Simulation summary

Experimentally, unstrained Ba2YNbO6 (Fm-3m) has a highest zone-centre phonon of 806 cm⁻¹ (powder, Raman). PBE gives Ba2YNbO6 (space group #225) (+0.75% [111] uniaxial strain) (remark: without LO-TO splitting) an ω_max(Γ) of 772 cm^-1.

PBEsol predicts that ordered Ir2Ge0.5Si0.5 (space group #187) (at 6 GPa) has a mean atomic volume of 14 Å^3/atom.

Measurements on unstrained BN (F-43m) find a volume of 5.91 Å³/atom (diffraction). LDA predicts that BN (space group #187) (-1.5% [11-20] uniaxial strain) has a mean atomic volume of 9 Å^3/atom.

PBE gives RuPdGe2 (space group #4) ((001) biaxial strain, ε = -2.4%) a lattice parameter along the a axis of 4.774 angstrom, a lattice parameter b of 4.825 angstrom, a unit cell dimension c of 5.217 angstrom, a volumetric mass density of 9.754 g/cm^3, a nearest-neighbor distance averaged over all atoms of 2.480 angstrom and a shortest Pd–X distance (X in the first shell) of 2.491 angstrom.

PBEsol gives Hf3VN4 (space group Pm-3m) (on the lattice of Hf3TiN4) a v_L (polycrystal) of 6.416 km s⁻¹, a S-wave velocity of the polycrystalline material of 3.773 km s⁻¹ and a θ_D^el of 561.4 K.

PBE+D4 predicts that beta-InSe (at 2 GPa) has a mean atomic volume of 28 Å^3/atom.

PBEsol gives BAl3P2As2 (space group P3m1) (remark: doubtful) a mean clamped-ion dielectric constant of 10.08 and an isotropically averaged refractive index n(λ → ∞) of 3.175.

PBE gives LuYIr6B4 (space group P6/mmm) a mean atomic volume of 13 Å^3/atom.

BLYP gives SnSiO4 (space group I41md) (remark: doubtful: it includes the strain energy of another functional's geometry) a formation energy from the elements of -1.9 eV atom⁻¹.

r²SCAN gives ordered In0.5Ga0.5AlSe3 (space group #8) ((001) biaxial strain, ε = -1.2%) an average electron effective mass of 0.28 m_0.

PET-OMat-S (machine-learned potential) predicts that TiSiC2 (space group #186) has a lowest zone-centre optic mode frequency (negative when imaginary) of 101.7 cm^-1.

PBE predicts that Bi (space group #129) (at 4.5 GPa) has a near-Fermi-level density of states (DOS, window half-width ≈ 0.2 eV) of 0.521 states/eV per atom and a mean magnitude of the group velocity on the Fermi surface of 13.69 10⁵ m/s.

EAM (force field) predicts that PtCu2 (space group P-3m1) (+1% biaxial strain in the (0001) plane) has a mean atomic volume of 13 Å^3/atom.

PBEsol gives Zr2NbC (space group #194) (keeping the Zr2VC lattice) a calculated bandgap of 0.0 eV.

In the lab, MgO (Fm-3m) shows a band gap of 7.8 eV (direct). PBEsol predicts that wurtzite MgO (space group #186) has a calculated bandgap of 3.4 eV.

PBEsol gives BAlNP (space group #160) ((0001) biaxial strain, ε = +1%) a strain perpendicular to the (0001) plane of -0.299 %.

LDA gives Ca2AlTaO6 (space group #87) (at 4 GPa) (remark: doubtful) a hole effective mass (harmonic mean over directions) of 1.924 m_0.

WC gives HfVS4 (space group #65) a magnetic moment per atom of 0.2 Bohr magnetons per atom.

PBE+D3(BJ) gives WS2 (space group #194) (+1% [11-20] uniaxial strain) a strain energy of 1.270 meV/atom and a σ_uniaxial (tensile > 0) of 2.308 GPa.

PBEsol gives Cu2ScAlO4 (space group P-6m2) (+1.5% biaxial strain in the (11-20) plane) a strain perpendicular to the (11-20) plane of -1.141 %.

PBEsol predicts that antiperovskite Ca3AuN has a calculated bandgap of 0.0 eV.

GFN1-xTB (tight binding) predicts that 2H-WSSe ((0001) biaxial strain, ε = +2%) (remark: doubtful: it relaxed to a cell whose proportions differ from the given one's by over 8%) has a mean atomic volume of 18 Å^3/atom.

PBE predicts that In6SbBi5 (space group #25) ((001) biaxial strain, ε = +1%) has a lattice parameter along the a axis of 5.027 angstrom, a lattice parameter b of 15.08 angstrom, a unit cell dimension c of 4.921 angstrom, a volumetric mass density of 8.262 g/cm^3, a nearest-neighbor distance averaged over all atoms of 3.136 angstrom and a shortest In–X distance (X in the first shell) of 3.082 angstrom.

SevenNet-l3i5 (machine-learned potential) predicts that Mg3PAs (space group Pmm2) (-3% biaxial strain in the (010) plane) has a strain energy of 15.15 meV/atom and a mean biaxial stress (tension positive) of -3.546 GPa.